Crystal & Space group & System & Theory & Remark & Result & lab value \\
\hline
Cd2Zn4SeTe5 & P3m1 & Te_i (q = 0), pure-element reservoirs, 36-atom supercell & PET-OMat-S (machine-learned potential) & doubtful & formation energy 1.83 eV & - \\
Mg2Ga & R32 & - & GGA-PBEsol & - & lattice constant a 5.334 Å; lattice constant c 14.63 Å; density 3.272 g/cm³; mean distance to the nearest neighbour 2.998 Å; shortest distance between two atoms 2.993 Å & Mg2Ga (P-62c): density 3.25 g/cm³ (single crystal, X-ray density) \\
Ga3NPSb & P3m1 & - & r²SCAN+SOC & - & density of states within about 0.2 eV of the Fermi level 0.134 states/eV per atom & - \\
FeCo2Ni & R3m & - & PET-OMat-S (machine-learned potential) & - & shear modulus (Hill average) 73.80 GPa; Young's modulus (Hill average) 193.6 GPa; elastic constant C11 303.8 GPa; elastic constant C12 127.8 GPa; elastic constant C13 81.83 GPa; elastic constant C33 348.9 GPa & - \\
Hf7TiMo6 & Pm & - & PET-MAD-S 1.6 (machine-learned potential) & - & formation energy 0.03 eV per atom & - \\
TiAgZnIn & P4mm & Cd_In, 1 out of 8 & WC & doubtful: it includes the strain energy of another functional's geometry & substitution energy -0.06 eV & - \\
Mg2Pd2In3 & C2/m & (100) surface, 13.7 Å film & r²SCAN+SOC & doubtful & density of states within about 0.2 eV of the Fermi level 0.451 states/eV per atom & - \\
UPTe & I4/mmm & - & rVV10 & - & net magnetic moment 0.52 μB per atom & saturation moment per atom 0.4567 μB (5 K, spontaneous moment from easy-axis magnetisation) \\
AuSb3Se3 & P21/m & Sn_Sb (next to 2 Au and 3 Se), 1 out of 12 & GGA-PBEsol & - & substitution energy -0.29 eV & - \\
WRuNiSi3 (11-20) & R3m & 7.8 Å thin film & HSE06 & - & calculated band gap 0.00 eV & - \\
Ca2AgGaN (001) & P21/m & 14.7 Å thin film & HSE06 & - & calculated band gap 0.00 eV & - \\
spinel Sc2MnS4 & - & Sc_Mn (q = 0), 28-atom host supercell & TM & not the ground state; doubtful: the moment doesn't fit the electron count, so bands are partly filled on this k-mesh & net spin moment of the cell 14.56 μB; largest spin moment on one atom 4.248 μB & - \\
4H-SiC & - & Ag_Si (site 1 of 2), doped with 2.78% silver & MS2 & doubtful: the moment doesn't fit the electron count, so bands are partly filled on this k-mesh & net spin moment of the cell 1.217 μB; largest spin moment on one atom 0.178 μB & - \\
In2GaPSb2 (100) & I-4m2 & 4.4 Å thin film & r²SCAN+SOC & - & ionization potential 4.88 eV & - \\
ZrTeS4 & - & Nb_Te in a sheet, 1 out of 6 & LDA & - & calculated widest gap near the Fermi level 0.989 eV; calculated gap between filled and empty levels 0.021 eV & - \\
Sn2S3Te & Pmc21 & - & TM & - & density of states within about 0.4 eV of the Fermi level 0.122 states/eV per atom & - \\